Within HSE06 hybrid DFT, BeCaO5Sm2 (space group Pnma, orthorhombic) (remark: 4f levels left out) is found to have a calculated minimum direct band gap of 4.54 eV. CsF4Ga (space group P4/mmm, tetragonal) was studied in PBE0, where its calculated minimum direct band gap equals 8.93 eV, its ρ equals 4.65 g/cc and its E_hull (compound itself excluded from the hull) equals -5 meV per atom. Cl2LiLu (space group P63/mmc, hexagonal) (NM calculation) was studied in r2SCAN meta-GGA, where its calculated minimum direct band gap equals 1.04 eV. Within HSE06 hybrid DFT, As2BaGa2O7 (space group R32, rhombohedral) is found to have a calculated minimum direct band gap of 5.55 eV. Within HSE06 hybrid DFT, NaAgAs2S4 (space group P1) is found to have a calculated minimum direct band gap of 1.86 eV. GaNa9S6 (space group I-4, tetragonal) was studied in r2SCAN meta-GGA, where its calculated minimum direct band gap equals 3.00 eV. CrWCl6 (space group P312) was studied in r2SCAN+U, where its calculated minimum direct band gap equals 1.87 eV. Within HSEsol, AgBiTe2 (space group P3221) is found to have a calculated minimum direct band gap of 0.83 eV and a ρ of 8.34 g/cc. Experimentally, AgBiTe2 (phase not stated) has a density of 8.14 g/cm³ (X-ray density). Experimentally, AgBiTe2 (rocksalt (B1), Fm-3m) has a band gap of 0.3 eV. Bi2O2Se (bismuth oxyselenide) (space group P-3m1, trigonal) was studied in HSE06 hybrid DFT, where its calculated minimum direct band gap equals 2.60 eV. Ga3IrSe3 (space group Cm, monoclinic) was studied in HSE06 hybrid DFT, where its calculated minimum direct band gap equals 2.30 eV. Cd2GaTe4Tl (space group I-42m, tetragonal) was studied in HSE06 hybrid DFT, where its calculated minimum direct band gap equals 1.04 eV. BrLaSe (space group P21/c, monoclinic) was studied in HSE06 hybrid DFT, where its calculated minimum direct band gap equals 3.26 eV. Within HSE06 hybrid DFT, SrHgO2 (space group R-3) is found to have a calculated minimum direct band gap of 3.80 eV. As2Cs2Ni (space group Cmcm, orthorhombic) was studied in HSE06 hybrid DFT, where its calculated minimum direct band gap equals 1.94 eV. Within r2SCAN meta-GGA, Ca4Cl6O (space group P63mc, hexagonal) is found to have a calculated minimum direct band gap of 6.14 eV. Within r2SCAN+rVV10, LiEuF3 (space group R-3c) is found to have a calculated minimum direct band gap of 1.41 eV. KPdCrF6 (space group F-43m) was studied in r2SCAN meta-GGA, where its calculated minimum direct band gap equals 2.29 eV. Within HSE06 hybrid DFT, LiZnAl4Sb5 (space group I-4) is found to have a calculated minimum direct band gap of 2.01 eV. Within r2SCAN+rVV10, Ga4Hg3Se9 (space group C2, monoclinic) is found to have a calculated minimum direct band gap of 1.10 eV. Within HSEsol, AgCl3Na (space group Cc, monoclinic) is found to have a calculated minimum direct band gap of 1.06 eV and a ρ of 3.28 g/cc. Within r2SCAN+rVV10, SbBr3 (space group Pnma) is found to have a calculated minimum direct band gap of 3.40 eV. Within r2SCAN+U, Ba2CoTaO6 (space group R-3m) is found to have a calculated minimum direct band gap of 2.62 eV. PbMg2Se3 (space group P-3m1) was studied in HSE06 hybrid DFT, where its calculated minimum direct band gap equals 1.94 eV. AsLiMg (space group F-43m, cubic) was studied in HSE06 hybrid DFT, where its calculated minimum direct band gap equals 2.52 eV. Within r2SCAN+D3, P2NHBr6 (space group P1) is found to have a calculated minimum direct band gap of 2.92 eV. Within r2SCAN+U, NiO6PdPt2 (space group Cmmm, orthorhombic) is found to have a calculated minimum direct band gap of 1.10 eV. KBiO2 (space group Pm) was studied in rev-vdW-DF2, where its calculated minimum direct band gap equals 1.15 eV. GaP3Sr3 (space group Cmce, orthorhombic) was studied in HSE06 hybrid DFT, where its calculated minimum direct band gap equals 1.38 eV. Ca5N6Si2 (space group Cm, monoclinic) was studied in HSE06 hybrid DFT, where its calculated minimum direct band gap equals 3.97 eV. Within PBE0, Li2O2 (space group P-6m2) is found to have a calculated minimum direct band gap of 5.50 eV and a ρ of 2.32 g/cc. As measured, Li2O2 (P63/mmc) has an optical gap of 3.0 eV (powder, 295 K, UV/Vis diffuse reflectance). As measured, Li2O2 (hexagonal, P63/mmc) has a density of 2.36 g/cm³. demicheleite-(I) (bismuth sulfide iodide) was studied in HSE06 hybrid DFT, where its calculated minimum direct band gap equals 2.54 eV. As measured, it has a smallest direct gap of 1.63 eV (room-temperature photoluminescence peak). BrCl4OP (space group Cm, monoclinic) was studied in HSE06 hybrid DFT, where its calculated minimum direct band gap equals 3.97 eV.